DFT results

Calculations on Ta₃SeI₇ (P6₃mc) (at 8 GPa) with PBE+D3(BJ) yield a volume change of -14.30 %.
With PBE, we obtain for W2V2Ge3Si5 (Pm) a D(E) averaged from about 0.4 eV below to about 0.4 eV above EF of 0.318 states/eV per atom.
Calculations on ScGaAl₂O₆ (R3) (+4.5% biaxial strain in the (0001) plane) with GW (G0W0@PBE) yield a calculated band-gap energy of 5.05 eV.
With PBE, we obtain for silver aluminum ditelluride (P3̄m1) (-1.5% biaxial strain in the (0001) plane) a D(E) averaged from about 0.2 eV below to about 0.2 eV above EF of 0.180 states/eV per atom, a mean Fermi velocity ⟨vF⟩ of 5.193 10⁵ m/s, a strain-induced change in total energy of 3.046 meV/atom and an avg. in-plane stress (+ = tension) of -1.269 GPa.
Calculations on FeMnB₂ (Amm2) with PW91 yield a magnetic moment of 0.80 μB per atom. Experiment gives FeMnB2 (alloy, Pnma) a saturation moment per atom of 0.6816 μB (magnetometry).
Calculations on Li₄Co₃OF₈ (Cm) (+1% biaxial strain in the (100) plane) with PBEsol yield a largest single-site spin moment (m_max) of 2.540 μ_B, a strain-induced change in total energy of 0.986 meV/atom and an avg. in-plane stress (+ = tension) of 1.647 GPa.
With PBE, we obtain for a 2D form of PdTiMoSe₆ (-1.2% biaxial strain in its plane) a strain-induced change in total energy of 2.918 meV/atom and a mean in-plane 2D stress (positive = tensile) of -1.086 N/m.
With PBEsol, we obtain for V₂W₃ (C2/m) (+3.6% uniaxial strain along [001], other dimensions held) an average nearest-neighbor distance of 2.619 Å, a d_min(V–first shell) of 2.606 Å and a longest V bond length in the first coordination shell of 3.125 Å.
Calculations on HfZrS4 (P-3m1) (+2.4% biaxial strain in the (0001) plane, other dimensions held) with PBE+D3(BJ) yield an average nearest-neighbor distance of 2.566 Å, a d_min(Zr–first shell) of 2.572 Å and a longest Zr bond length in the first coordination shell of 2.572 Å.
Calculations on PbCdH₄ (P4/mmm) (at 6 GPa) with PBE yield a length of lattice vector a of 3.643 Å, a c of 5.233 Å, a ρ_calc of 7.739 g/cm3, an average nearest-neighbor distance of 2.207 Å, a d_min(H–first shell) of 2.189 Å and a longest H bond length in the first coordination shell of 2.806 Å.
Calculations on potassium tetrafluorocobaltate(II) (Fmmm) with MACE-MPA-0 (machine-learned potential) yield a volume per atom of 16.5 Å3/atom.
With PET-OMat-S (machine-learned potential), we obtain for B2 nickel monoaluminide (Pm3̄m) a bulk modulus B of 158 GPa. In the lab, NiAl (Pm-3m) shows a bulk modulus of 158 GPa.
Calculations on Sc₂Sb₂Se₃Te₃ (R3m) with LDA yield a formation energy from the elements of -0.86 eV/atom.
Calculations on Y₂GaAlO₆ (P6̄m2) with mBJ yield a mh* (harmonic average over directions) of 1.473 m0.
With SCAN, we obtain for rock-salt scandium(III) nitride (Fm3̄m) a volume per atom of 11.3 Å3/atom. Experimentally, it has a volume of 11.46 Å³/atom (diffraction).
Calculations on Ag₃NbS₄ (P4̄3m) with PBEsol yield a Hill-averaged shear modulus GH of 14.63 GPa, an E_Hill of 37.73 GPa, a c11 of 66.31 GPa, a c12 of 11.66 GPa and a c44 of 9.37 GPa.